Simulation summary

evGW0@r2SCAN gives InSc2Al4N7 (R3m) (+1% biaxial strain in the (0001) plane) a calculated band gap of 2.83 eV.
PET-OMat-S (machine-learned potential) predicts that PtNi7 (P-6m2, hexagonal) (remark: without LO-TO splitting) has a highest zone-center phonon frequency of 277 cm-1.
r2SCAN gives YZnSb (P63/mmc, hexagonal) a density of states within about 0.4 eV of the Fermi level of 0.530 states/eV per atom.
PBEsol predicts that InAl3P4 (Amm2, orthorhombic) (-2% biaxial strain parallel to (100)) has a calculated smallest direct gap of 1.275 eV.
PBEsol+DMFT gives IrPtCo6Si4 (Pm) (-0.5% biaxial strain in the (001) plane) a largest lasting moment of a d shell in the paramagnet of 0.363 μB, a largest instantaneous moment of a d shell of 1.416 μB and a mass enhancement of the quasiparticles of 1.534.
TASK gives MgAg2GeSe4 (I-42m) a calculated band gap of 1.30 eV.
PBEsol gives PX-phase lead titanate (-3.6% [001] uniaxial strain, lateral dimensions fixed) an energy relative to the unstrained cell of 13.65 meV/atom and a uniaxial stress, positive in tension of -8.220 GPa.
PET-OMAD-S (machine-learned potential) gives TaRuCo2 (P4/mmm, tetragonal) (uniaxial strain ∥ [100]: +1.2%) a volume of 12.6 Å³/atom.
HSE06@PBE predicts that CaMgMo2N6 (P1, triclinic) (+1% biaxial strain parallel to (010)) has a calculated smallest direct gap of 1.154 eV.
PET-OMAD-S (machine-learned potential) predicts that Hg2Cd2S2TeSe (P1) has a volume of 28.1 Å³/atom.
PET-OMat-S (machine-learned potential) gives Pt2Si3 (P63/mmc, hexagonal) (uniaxial strain ∥ [11-20]: +1%) an energy relative to the unstrained cell of 0.565 meV/atom and a uniaxial stress, positive in tension of 1.070 GPa.
HSE06 predicts that La4ZnAg2In (R-3m) (remark: doubtful: it includes the strain energy of another functional's geometry) has a formation energy of -0.38 eV/atom.
evGW@r2SCAN predicts that PtC2O4 (P21/c, monoclinic) has a calculated band gap of 4.42 eV.
LDA predicts that Ag3AlS4 (Pc, monoclinic) (remark: doubtful: it includes the strain energy of another functional's geometry) has a formation energy of -0.36 eV/atom.
Experiment gives Nb12WO33 (C2) a = 22.3, b = 3.828, c = 17.749 Å (single crystal, single-crystal X-ray diffraction, on the paper's own axes). HSE06 predicts that Nb12WO33 (C2) (+1% biaxial strain in the (100) plane) has a lattice constant a of 22.22 Å, a lattice constant b of 3.848 Å, a lattice constant c of 17.95 Å, a density of 4.755 g/cm³, a mean distance to the nearest neighbour of 1.846 Å and a shortest distance from Nb to its first shell of neighbours of 1.774 Å.
PBEsol+DMFT gives CoPt2Ni6 (C2/m) a largest lasting moment of a d shell in the paramagnet of 1.252 μB, a largest instantaneous moment of a d shell of 1.761 μB and a mass enhancement of the quasiparticles of 2.276.